First-principles data

In the lab, CdS (hexagonal, P63mc) shows a density of 4.8 g/cm³. In the lab, CdS (phase not stated) shows a cohesive energy of 132 kcal/mol (four-coordinate structure). At the r2SCAN+rVV10 level, rock-salt CdS (Fm-3m) shows a mass per unit volume of 6.00 g/cc, an energy relative to competing phases of 38 meV per atom and a cohesive energy of the solid of 2.95 eV per atom.
At the HSE level, orthorhombic Al2As6Ca5 (No. 55) shows a calculated minimum direct band gap of 0.95 eV and a calculated E_g (with SOC) of 0.94 eV.
Experimentally, Ca2Fe2O5 (Pnma) has a formation enthalpy of -2.453 eV/atom (298 K). According to r2SCAN+U, Ca2Fe2O5 (Cmc21) has an enthalpy of formation of -2.38 eV per atom.
According to r2SCAN+D4, monoclinic tantalum ditelluride (TaTe2) (No. 11) has a net spin moment of 0.00 μ_B/atom.
At the r2SCAN+rVV10 level, orthorhombic PtSe2Sn2 (No. 29) shows a volume of 25.0 Å³ per atom.
At the r²SCAN level, cubic Ge6Mg4Pt3Rh4 (No. 223) shows a volume of 15.7 Å³ per atom.
At the r2SCAN+rVV10 level, Th2Bi (I4/mmm) shows a G of 22 GPa and a modulus of elasticity in tension of 59 GPa.
Experiment gives PbSnO3 (Fd-3m) a band gap of 2.8 eV (powder, UV-vis diffuse reflectance). At the G0W0 with spin-orbit coupling level, PbSnO3 (Imma) shows a calculated band gap E_g of 3.15 eV.
At the r²SCAN level, hexagonal Ge2N2Ti3 (No. 194) shows an enthalpy of formation of -1.22 eV per atom.
According to r²SCAN, tetragonal Cr2NbO3 (No. 123) has a compression modulus of 214 GPa.
At the r2SCAN+rVV10 level, the (111) surface plane of cubic Ta3U (No. 225) shows a specific surface energy of 2.74 J/m2.
According to r²SCAN, rhombohedral Co5Ir13Mn2 (No. 160) has a mass per unit volume of 17.96 g/cc, an energy relative to competing phases of 71 meV per atom, a cohesive energy of the solid of 6.18 eV per atom and a N(E_F) of 0.83 per eV per atom.